WC gives ordered In₀.₂₅Ga₀.₇₅P in Cm a theoretical energy band gap of 0.85 eV.
MACE-MPA-0 (machine-learned potential) gives the (100) surface of Mo4Re in C2/m (12.7 Å film) a surface formation energy of 2.96 J/m2.
DFT (PBEsol) predicts that the InNiTh (101̄0) surface in P6̄2m (thickness t = 18.8 Å) has a D(E) averaged from about 0.2 eV below to about 0.2 eV above E_F of 0.663 states/eV per atom.
MACE-MPA-0 (machine-learned potential) gives the ordered Mg₀.₂₅Zn₀.₇₅O (010) surface in Amm2 (thickness t = 11.7 Å) a surface formation energy of 2.27 J/m2.
TPSS predicts that the orthorhombic MgN₂Si (100) surface (thickness t = 13.2 Å) has a theoretical energy band gap of 2.40 eV. Experimentally, bulk MgN2Si (Pna21) has a band gap of 5.6 eV (X-ray emission and absorption).
DFT (PBEsol) gives a neutral interstitial H atom (Hᵢ) in ordered TiSi₀.₈₇₅Ge₀.₁₂₅ in C2/m (32 atoms/cell) a largest atomic shift in the host crystal of 0.407 Å.
DFT (r2SCAN) gives Pt-site Li (LiPt) (4-fold site) in HgPt₂Se₃ in P3̄m1 (1 of 12 replaced) an a-axis length of 7.440 Å, a c of 5.380 Å, an average bond length at the dopant site (4 nearest neighbors) of 2.563 Å and a lattice volume change on a per-atom basis of -0.236 %.
DFT (PBEsol) predicts that In-site Cd (CdIn) in ordered In₀.₄Al₀.₆P₀.₈As₀.₂ in Cm (1 of 6 replaced) has an a-axis length of 6.923 Å, a lattice parameter b of 20.02 Å, a c of 3.990 Å, an average bond length at the dopant site (4 nearest neighbors) of 2.544 Å and a lattice volume change on a per-atom basis of -0.263 %.
SCAN gives N-site O (ON) (site 1 of 8) in ordered Ta₀.₃₇₅Nb₀.₆₂₅N in P3m1 (dopant: O, 12.5%) a D(E) averaged from about 0.4 eV below to about 0.4 eV above E_F of 0.183 states/eV per atom.
DFT (PBE) gives Cd4Se3S in Pm-3m (remark: doubtful) a D(E) averaged from about 0.4 eV below to about 0.4 eV above E_F of 0.145 states/eV per atom.
DFT (LDA) gives the N₃Sc₂Y (010) surface in Immm (thickness t = 9.3 Å) an E_vac − E_VBM of 3.34 eV.
DFT (LDA) gives the ordered Sn₀.₅Ge₀.₅ (0001) surface in R3̄m (21.5 Å layer with hydrogen surface passivation) (remark: doubtful: the gap is so narrow that the bands may be crossed or inverted) a theoretical energy band gap of 0.10 eV.
DFT (LDA) predicts that the Al₂As₃Ga (010) surface in Imm2 (thickness t = 6.1 Å) has an electron affinity χ of 5.03 eV.
DFT (PBEsol) predicts that the beta-NaS (112̄0) surface (thickness t = 11.1 Å) has an electron affinity χ of 2.92 eV.
DFT (PBEsol) gives the Ru (001) surface in Fm3̄m (thickness t = 21.0 Å) a workfunction of 5.10 eV. In the lab, Ru (P63/mmc) shows a work function of 5.44 eV (single crystal, (001) face).
DFT (PBE) predicts that the CNTi₂ (112̄0) surface in R3̄m (thickness t = 7.6 Å) has a D(E) averaged from about 0.2 eV below to about 0.2 eV above E_F of 0.345 states/eV per atom.
DFT (LDA) predicts that the (11-20) surface of MgTiB4 in P6/mmm (7.5 Å film) has a workfunction of 4.69 eV.
DFT (PBEsol) gives the ordered CdS₀.₅Se₀.₅ (112̄0) surface in R3̄m (thickness t = 7.9 Å) an electron affinity χ of 5.05 eV.
DFT (PBE) gives the (010) surface of Pt5NiSi3 in Amm2 (22.5 Å film) a D(E) averaged from about 0.2 eV below to about 0.2 eV above E_F of 0.238 states/eV per atom.
DFT (PBEsol) gives CTaTi in R3m a D(E) averaged from about 0.2 eV below to about 0.2 eV above E_F of 0.672 states/eV per atom, an average Fermi velocity of 3.599 10⁵ m/s, a G_VRH of 45.74 GPa, a modulus of elasticity (Hill average) of 127.5 GPa, a c11 of 366.4 GPa and a c12 of 137.2 GPa.
HSE06@PBE gives a nanosheet of ordered Mg₀.₅Zn₀.₅Br₂ in C2/m (thickness 1 layer) an electron affinity χ of 3.26 eV.
DFT (r2SCAN) gives the C40 Ge₂Ta (0001) surface (thickness t = 17.9 Å) a workfunction of 4.45 eV.
DFT (PBEsol) predicts that C in Fd3̄m has a G_VRH of 527.7 GPa, a modulus of elasticity (Hill average) of 1138 GPa, a c11 of 1072 GPa, a c12 of 139.6 GPa, a c44 of 573.5 GPa and a ν_VRH of 0.079. When it is measured, the shear modulus is 520 GPa (diamond), the Young's modulus is 1141 GPa (diamond, natural diamond), the C11 is 1079 GPa (single crystal, 300 K), the C12 is 125 GPa (diamond, 300 K), the C44 is 550 GPa (diamond) and the Poisson's ratio is 0.07 (diamond, CVD).
hybrid DFT (HSE06) gives the ordered Mg₀.₅Zn₀.₅O (112̄0) surface in P3m1 (thickness t = 8.2 Å) an E_vac − E_VBM of 6.74 eV.
DFT (PBE) predicts that LaNb₂O₈Sc in I4̄ has an a-axis length of 5.246 Å and a c of 11.15 Å.
DFT (PBE) gives Ga₂InO₆Sc in R3 an electron effective mass of 0.31 m_e.
PBE+D3(BJ) predicts that a nanosheet of SnTe₈Ti₂Zr in P2/m (thickness of 2 layers) has a nearest-neighbor distance averaged over all atoms of 2.791 Å, a distance between the outermost atomic planes of 10.10 Å and an average interlayer distance d of 6.480 Å.
SevenNet-0 (machine-learned potential) predicts that Ru-site Rh (RhRu) in marcasite-type P₂Ru in Pnnm (1 of 8 replaced) has a substitution energy of -0.27 eV.
DFT (PBE) predicts that O₇Sc₂SiTi in Cm has a theoretical energy band gap of 3.98 eV.
PBE+D3(BJ) gives a nanosheet of Br₃Sb in R3̄ (thickness of 4 layers) an E_vac − E_VBM of 6.54 eV.
DFT (PBEsol) gives the IrRu (112̄0) surface in P6̄m2 (thickness t = 9.5 Å) a surface formation energy of 3.74 J/m2.
DFT (PBEsol) predicts that the PbSnTe₂ (112̄0) surface in R3̄m (thickness t = 9.0 Å) has an E_vac − E_VBM of 4.59 eV.